Calculated properties

According to GW (G0W0 from r2SCAN), AlGa5P4Sb2 [Pmm2] has a calculated Eg (direct) of 1.191 eV.
At the HSE level, cubic double perovskite lead scandium tantalum oxide shows a calculated Eg (direct) of 3.668 eV and a hole effective mass (harmonic mean over directions) of 0.464 m_0.
According to r²SCAN, CrWPt6 [P-6m2] (remark: doubtful: two programs disagree under PBEsol) has a ΔHf of -0.27 eV per atom.
According to r2SCAN+rVV10, CoPt5Zn4 [P4/mmm] (under biaxial strain of -0.5% in the (001) plane) has a density of electronic states g(E) within roughly 0.2 eV on either side of the Fermi level of 0.323 states/eV per atom, a spin polarisation near the Fermi level of -27.64 % and a largest atomic spin magnetic moment of 2.238 μB.
According to GGA-PBEsol, Ag4AlSc5 [P4/mmm] (remark: without LO-TO splitting) has a highest Γ-point phonon frequency of 276 cm^-1.
According to MS0, zinc-blende CdTe [F-43m] has a volume per atom of 34.8 Å³/atom. Experiment gives it a volume of 34.01 Å³/atom (diffraction).
According to GGA-PBEsol, rhombohedral double perovskite Ba2BiO6Ta has an absorption edge at α = 10 μm⁻¹ of 3.093 eV, a reflectance R at λ = 589 nm of 19.44 %, an index of refraction at 589 nm of 2.577, an extinction coefficient at 589 nm of 0.000, an index of refraction at 193 nm of 1.859 and an extinction coefficient at 193 nm of 1.296.
According to HSE, GeMg6O8 [Fm-3m] (remark: doubtful) has a hole effective mass (harmonic mean over directions) of 1.201 m_0.
According to r²SCAN, Cd6S5Te [R3] (+0.5% uniaxial strain along [1-100]) has a me* of 0.14 m_0.
At the DFT-LDA level, Ba2Ca2ZnCd [Amm2] (remark: doubtful: it includes the strain energy of another functional's geometry) shows a ΔHf of -0.16 eV per atom.
According to GGA-PBEsol, CuCoBr2I2 [P1] has a B0 of 10 GPa.
At the DFT-LDA level, Nb3Mo2Al [P4/mmm] shows a density of electronic states g(E) within roughly 0.2 eV on either side of the Fermi level of 0.617 states/eV per atom.
According to r2SCAN+D3(BJ), InSbSeTe2 [R3m] (4 GPa) has an a-axis length of 4.103 angstrom, a unit cell dimension c of 28.21 angstrom, a D_calc of 6.912 g/cm3, an average nearest-neighbor distance ⟨dNN⟩ of 2.879 angstrom, a shortest Te–X distance (X in the first shell) of 2.836 angstrom and a distance from Te to its farthest first-shell neighbor of 2.923 angstrom.
At the HSE level, FeIn2S4 [I-4] shows a calculated band gap of 2.52 eV. In the lab, FeIn2S4 (alloy, Fd-3m) shows a band gap of 1.46 eV (20 K, optical transmission).
At the OFR2 level, PtIn3 [I4/mmm] shows a density of electronic states g(E) within roughly 0.2 eV on either side of the Fermi level of 0.425 states/eV per atom and a ⟨vF⟩ of 9.283 10⁵ m/s.
According to PBEsol+D3(BJ), Hg2MgTe3 [P-3m1] has a ΔHf of -0.26 eV per atom.